Computed values

r2SCAN gives an Al4Co5Fe(1 1 0) slab (P4/mmm) (6.0 Å thick film) a net moment of 0.77 μB/atom.

rSCAN gives BaSrCrNbO6 (F-43m) (remark: not the ground state) a net moment of 0.30 μB/atom.

PBEsol gives a NpI3(0001) slab (P63/m) (6.8 Å thick film) (remark: not the ground state) a net moment of 1.00 μB/atom.

r2SCAN gives a (0001) film of PdCo (~8 Å thick ({111} of the parent cubic lattice), outermost Pd replaced by Pt) a net moment of 1.15 μB/atom.

SOGGA predicts that Sn2Pr (Cmmm) has a net moment of 0.74 μB/atom.

PBEsol predicts that the (10-10) surface of Fe2Co3Ga (P-3m1) (10.3 Å film) has a net moment of 1.58 μB/atom.

When Fe0.25Co0.25Ni0.25Pt0.25 (alloy, Fm-3m) is measured, the saturation moment per atom is 1.456 μB (50 K, isothermal magnetization curve). r2SCAN gives FeCoPtNi (R3m) a net moment of 1.48 μB/atom.

HSE06 predicts that a sheet of SnMnSe4 (P2/m) (3L) has a net moment of 0.50 μB/atom.

LDA gives the (100) surface of Ir4Co5 (I4/mmm) (7.7 Å film) a net moment of 0.94 μB/atom.

PBEsol predicts that the (111) surface of Ti6Al2C (Fm-3m) (14.1 Å film) has a net moment of 0.03 μB/atom.

r2SCAN predicts that D019 Co3Pt (P63/mmc) has a net moment of 1.51 μB/atom.

r2SCAN gives the (10-10) surface of NbFe3Ga2 (P-3m1) (7.1 Å film) a net moment of 1.05 μB/atom.

r2SCAN gives a Ni5Pd4(1 1 0) slab (I4/mmm) (11.0 Å thick film) a net moment of 0.62 μB/atom.

LDA predicts that a Sn2Fe4U(1 0 0) slab (P42/mnm) (10.6 Å thick film) has a net moment of 0.56 μB/atom.

r2SCAN+D3(BJ)-ATM predicts that a CuSr2P2O8(0 0 1) slab (C2/m) (6.3 Å thick film) (remark: not the ground state) has a net moment of 0.08 μB/atom.

r2SCAN predicts that a (100) film of NiCoBaP2 (thickness ≈ 8 Å, Eu substituted for the outermost Ba) has a net moment of 0.78 μB/atom.

r2SCAN predicts that a CrHf2Si2(1 0 0) slab (P4/mbm) (12.8 Å thick film) has a net moment of 0.48 μB/atom.

HISS predicts that Pd2Co (C2/m) has a net moment of 0.94 μB/atom.

PBEsol predicts that a Ni2PdCo(11-20) slab (P3m1) (5.1 Å thick film) has a net moment of 0.89 μB/atom.

PBEsol predicts that a PtNiLa2O6(0 1 0) slab (P21/c) (8.5 Å thick film) has a net moment of 0.13 μB/atom.

r2SCAN+D3(BJ) gives V2PtSe6 (C2/m) a net moment of 0.25 μB/atom.

mBEEF gives L10 MnNi a net moment of 2.42 μB/atom.

BEEF-vdW gives the (10-10) surface of Ti3Co2Cu (P-3m1) (3.6 Å film) a net moment of 0.00 μB/atom.

HSE03 gives a VZrS4(0 1 0) slab (Pc) (18.1 Å thick film) a net moment of 0.17 μB/atom.